DFT results

Within vdW-DF-C09, Rb₂Se₃ (Cmc2₁, No. 36) (-2.25% uniaxial strain along [010], other dimensions held) is found to have a calculated direct band gap of 0.679 eV.

Al₂BiLaO₆ (R32, No. 155) (on the lattice of LaSc2BiO6) was studied in DFT-PBE, where its calculated direct band gap equals 2.190 eV.

A freestanding sheet of OZn was studied in DFT (LDA), where its calculated direct band gap equals 3.189 eV.

Within HSE06@PBE, Hf₂OS₃ (P2₁, No. 4) (+1.2% biaxial strain in the (001) plane) is found to have a calculated direct band gap of 2.606 eV.

Within DFT-HSE06, CaGaHSn (P3m1, No. 156) is found to have a calculated direct band gap of 1.406 eV.

Ge₂Si₃Sn (P3m1, No. 156) (-0.5% biaxial strain in the (0001) plane) was studied in DFT (LDA) (remark: doubtful: the gap is so narrow that the bands may be crossed or inverted), where its calculated direct band gap equals 0.154 eV.

A sheet of SnBiSbSe4 was studied in DFT-PBE, where its calculated direct band gap equals 0.865 eV.

Within DFT (LDA), F₆Sn₂Zn (Immm, No. 71) is found to have a calculated direct band gap of 3.127 eV.

Within GLLB-SC, Sr3ZrTi2O9 (P-3m1) (-0.75% biaxial strain in the (11-20) plane) is found to have a calculated direct band gap of 4.702 eV.

K₄O₄Pb (P1̄, No. 2) (at 0.5 GPa) was studied in DFT-r2SCAN, where its calculated direct band gap equals 2.237 eV.

γ-AlHO₂ (Cmc2₁, No. 36) was studied in mBJ, where its calculated direct band gap equals 7.710 eV.

Within DFT-PBEsol, InN₇Sc₃Y₃ (R3m, No. 160) is found to have a calculated direct band gap of 0.817 eV.

As measured, unstrained ITl (Cmcm) has a band gap of 2.79 eV. ITl (Pm3̄m, No. 221) (on the lattice of CsI) was studied in HSE06@PBE, where its calculated direct band gap equals 2.881 eV.

Within GW (G0W0@PBE), CuLiS (F4̄3m, No. 216) (at 4 GPa) is found to have a calculated direct band gap of 1.673 eV.

GeIn₂O₇Si (Cm, No. 8) (+2% biaxial strain in the (001) plane, other dimensions held) was studied in HSE06@PBE, where its calculated direct band gap equals 3.948 eV.

Experimentally, Te (P3121) has a band gap of 0.33 eV (hexagonal). Within rSCAN, Te (P3121) is found to have a calculated direct band gap of 0.511 eV.

When unstrained Cd4GeS6 (Cc) is measured, the band gap is 2.52 eV. Within DFT-HSE06, Cd4GeS6 (Cc) (on the lattice of Cd4SiS6) is found to have a calculated direct band gap of 2.525 eV.

CuAu-ordered Al₀.₅Ga₀.₅As was studied in WC, where its calculated direct band gap equals 0.753 eV.

HfO₄Si (Fmmm, No. 69) (-2.4% uniaxial strain along [010]) was studied in HSE06@PBE, where its calculated direct band gap equals 5.978 eV.

Experiment gives ZnS0.2Se0.8 (P63mc) a band gap of 2.84 eV (nanostructure, UV-vis absorption edge). Within DFT-r2SCAN, ordered ZnS₀.₂Se₀.₈ (R3m, No. 160) (+1% biaxial strain in the (0001) plane) is found to have a calculated direct band gap of 1.949 eV.

When Ga0.75Al0.25As (alloy, F-43m) is measured, the band gap is 1.81 eV (film, 300 K, direct, reflectivity). Within DFT-HSE06, AlGa3As4 (P-43m) (on the lattice of AlIn3As4) is found to have a calculated direct band gap of 0.519 eV.

ordered InGa₀.₅Al₀.₅O₃ (R3, No. 146) (+1.5% uniaxial strain along [11-20]) was studied in HSE06@PBE, where its calculated direct band gap equals 3.705 eV.

Within GLLB-SC, Ca₂F₆Sr (P3̄m1, No. 164) is found to have a calculated direct band gap of 13.06 eV.

Within DFT-HSE06, Br₂Te (P4₂/mnm, No. 136) (at 4 GPa) is found to have a calculated direct band gap of 1.382 eV.

When AgAlSe2 (chalcopyrite, I-42d) at ambient pressure is measured, the band gap is 2.55 eV. chalcopyrite AgAlSe₂ (I4̄2d, No. 122) (at 1.5 GPa) was studied in DFT-PBEsol, where its calculated direct band gap equals 1.126 eV.

Within HSE06@PBE, ordered Hf₀.₂₅Zr₀.₇₅S₂ (P4̄m2, No. 115) (at 1.5 GPa) is found to have a calculated direct band gap of 1.865 eV.

Within DFT-PBE, ordered Hf₀.₅Zr₀.₅GeO₄ (I4̄, No. 82) (+1% uniaxial strain along [110]) is found to have a calculated direct band gap of 3.962 eV.

Within HSE06@PBE, SSeTeZn₃ (P3m1, No. 156) is found to have a calculated direct band gap of 1.186 eV.

Within DFT-r2SCAN, Ga₂Hf₂InN₅ (R3̄m, No. 166) is found to have a calculated direct band gap of 1.236 eV.

Ga3AlPAs3 (Cm) was studied in HSE06@PBE, where its calculated direct band gap equals 1.412 eV.

When unstrained Al0.75Ga0.25As (alloy, F-43m) is measured, the smallest direct gap is 2.42 eV (300 K, Schottky barrier photoresponse). ordered Al₀.₇₅Ga₀.₂₅As (P4̄3m, No. 215) (-0.75% biaxial strain in the (111) plane) was studied in GW (G0W0@PBEsol), where its calculated direct band gap equals 1.792 eV.

Within DFT-PBEsol, Ag₅Cl₄F (I4/mmm, No. 139) (+1% biaxial strain in the (100) plane) (remark: doubtful: the gap is so narrow that the bands may be crossed or inverted) is found to have a calculated direct band gap of 1.067 eV.